First-principles data

With DFT (PBEsol), we obtain for CsCl-type cobalt aluminide a lattice constant a of 2.823 Å, a density of 6.341 g/cm³ and a mean distance to the nearest neighbour of 2.445 Å. As measured, CoAl (Pm-3m) has a = 2.854 Å (β) and a density of 6.04 g/cm³.
Calculations on arsenic pentafluoride [I4/m, No. 87] (-0.5% equibiaxial strain in (001)) with GW (G₀W₀@PBE) yield a calculated smallest direct gap of 7.855 eV.
Calculations on 2H-copper gallium oxide [P63/mmc, No. 194] with DFT (PBEsol) yield a volume of 10.9 Å³ per atom. In experiments on CuGaO2 (R-3m), the volume is 11.32 Å³/atom (diffraction).
With revPBE, we obtain for cadmium mercury telluride (Cd2HgTe3) [I-4m2, No. 119] a volume of 37.7 Å³ per atom.
Calculations on NiCoAl [F-43m] (-2.25% biaxial strain in the (001) plane) with DFT (PBE) (remark: doubtful) yield a net magnetic moment of 0.43 μB per atom.
Calculations on Ag5CdAl2 intermetallic [Pmm2, No. 25] with r2SCAN meta-GGA yield a density of states within about 0.2 eV of the Fermi level of 0.248 states/eV per atom.
With DFT-LDA, we obtain for antiperovskite InLa3N (-3% equibiaxial strain in (001)) a density of states within about 0.2 eV of the Fermi level of 0.525 states/eV per atom.
Calculations on Co5AgNi4 intermetallic [P3m1, No. 156] with DFT (PBE) yield a net magnetic moment of 1.10 μB per atom.
With DFT (PBE), we obtain for magnesium tin oxide (MgSnO2) [P4/nmm, No. 129] a volume of 15.6 Å³ per atom.
With DFT-LDA, we obtain for a 2D sheet of AlBSb2 an ionization potential of 4.91 eV.
Calculations on As2CsF12Tl [P-1, No. 2] ((001) biaxial strain, ε_∥ = -3.6%, ε_⊥ = 0) with PET-MAD-S 1.6 (machine-learned potential) yield an energy relative to the unstrained cell of 6.225 meV/atom and a mean in-plane stress, positive in tension of -1.927 GPa.
Calculations on CNi8O [P4/mmm, No. 123] (ISPIN = 1) with rVV10 yield a density of states within about 0.2 eV of the Fermi level of 1.506 states/eV per atom.